DFT results

1. NbTi in I41/amd: GGA-PBEsol lattice constant a 6.452 Å, lattice constant c 6.483 Å, density 6.929 g/cm³, mean distance to the nearest neighbour 2.798 Å, shortest distance between two atoms 2.798 Å
2. Bi5SbNi6 in R32: GGA-PBEsol density 11.35 g/cm³, mean distance to the nearest neighbour 2.606 Å, lattice constant a 7.047 Å, lattice constant c 15.50 Å, mean distance from Bi to its 6 nearest neighbours 2.696 Å, mean distance from Sb to its 6 nearest neighbours 2.610 Å
3. Ga4TeSeS2, nanosheet: PBE0+D3(BJ)-ATM theoretical band gap 2.97 eV
4. ordered W0.4Mo0.6N in P-6m2, W_Mo[0] defect (site 1 of 2), supercell of 40 atoms: GGA-PBEsol mean outward shift of the defect site's first shell of neighbours -0.017 Å, largest shift of a host atom 0.018 Å
5. TiGe2O6 in C2: GGA-PBE mean distance from Ge to its 4 nearest neighbours 1.766 Å, mean distance from Ti to its 4 nearest neighbours 1.821 Å
6. MoTiTe4 in C2/m, nanosheet, 1 ML: rev-vdW-DF2 formation energy -0.29 eV/atom
7. Cs2PtI6 in Fm-3m, neutral Cs vacancy, 36-atom cell: GGA-PBEsol (remark: doubtful: the moment doesn't fit the electron count, so bands are partly filled on this k-mesh) theoretical widest gap near the Fermi level 0.301 eV, theoretical gap between filled and empty levels 0.000 eV [observed: undoped Cs2PtI6 (Fm-3m): optical gap = 1.3 eV (powder, UV-vis-NIR with integrating sphere)]
8. ordered Mg0.5Zn0.5Se in P3m1: PBE0@PBE theoretical widest gap near the Fermi level 3.356 eV, theoretical gap between filled and empty levels 3.356 eV